Task: estimate the SG4 result for BaSrMgAs2 [Cmc2_1, No. 36] (pressure: 1 GPa).
Answer: volume 28.9 Å³ per atom

Q: What does r²SCAN give for Hf2NbN [Cmmm]?
A: The volume is 16.4 Å³ per atom.

Task: estimate the PET-MAD-S 1.6 (machine-learned potential) result for Ba2ZrSnO6 [Fm-3m, No. 225] (pressure: 1.5 GPa).
Answer: volume 14.3 Å³ per atom

Q: What does SCAN+rVV10 give for SrMg2BiSb [Cmcm, No. 63]?
A: The volume is 29.6 Å³ per atom.

Q: What does MACE-MPA-0 (machine-learned potential) give for Cu3C [R-3c, No. 167]?
A: The volume is 11.4 Å³ per atom.

Q: What does EAM (force field) give for TiWCu [P4/nmm, No. 129] (under biaxial strain of +2.4% in the (110) plane)?
A: The volume is 15.8 Å³ per atom.

Task: estimate the r²SCAN result for AgCuZnSiS4 [I-4, No. 82].
Answer: volume 19.3 Å³ per atom

Task: estimate the WC result for MgZrIrCu [F-43m, No. 216].
Answer: volume 16.1 Å³ per atom

Q: What does PET-OMat-S (machine-learned potential) give for Ga6As5Sb [P-4m2]?
A: The volume is 24.8 Å³ per atom.

Task: estimate the GGA-PBEsol result for SrRhSi [P4/nmm, No. 129].
Answer: volume 23.4 Å³ per atom

Task: estimate the PET-OMat-S (machine-learned potential) result for LiInSb [P-3m1, No. 164].
Answer: volume 28.7 Å³ per atom

Experiment gives PdSn (Pnma) a volume of 18.74 Å³/atom (diffraction).
Q: What does r²SCAN give for PdSn [Pnma, No. 62]?
A: The volume is 19.5 Å³ per atom.

Q: What does PET-MAD-S 1.6 (machine-learned potential) give for HfPt2Au [I4/mmm, No. 139] (under biaxial strain of -1% in the (001) plane)?
A: The volume is 16.6 Å³ per atom.

Task: estimate the EAM (force field) result for PtPd2 [Cmcm, No. 63].
Answer: volume 14.7 Å³ per atom

Task: estimate the GGA-PBEsol result for Cd3Hg2Se2Te3 [R3m].
Answer: volume 31.8 Å³ per atom

Task: estimate the r2SCAN+SOC result for GaAlP2 [Cm, No. 8].
Answer: volume 20.4 Å³ per atom

Task: estimate the r²SCAN result for Cd4Zn3S5Te2 [R3m, No. 160] (under biaxial strain of +0.5% in the (0001) plane).
Answer: volume 25.5 Å³ per atom

Task: estimate the PET-OMAD-S (machine-learned potential) result for MgCd2ZnSe4 [P-42m, No. 111].
Answer: volume 26.1 Å³ per atom

Q: What does vdW-DF-cx give for SrLaAgGe [F-43m]?
A: The volume is 26.9 Å³ per atom.

Q: What does GFN1-xTB (tight binding) give for SnSi3 [P3m1] (-3% uniaxial strain along [0001])?
A: The volume is 23.8 Å³ per atom.

Task: estimate the GGA-PBEsol result for RuIr3 [Pm-3m, No. 221].
Answer: volume 13.9 Å³ per atom

Task: estimate the MACE-MPA-0 (machine-learned potential) result for NaAlVO4 [I-4, No. 82].
Answer: volume 15.5 Å³ per atom

Measurements on TiNi2Ga (Fm-3m) find a volume of 12.71 Å³/atom (diffraction).
Task: estimate the DFT-LDA result for Heusler TiNi2Ga.
Answer: volume 11.9 Å³ per atom

Task: estimate the MACE-MPA-0 (machine-learned potential) result for Sn4PbGeSi2 [Cm, No. 8].
Answer: volume 29.9 Å³ per atom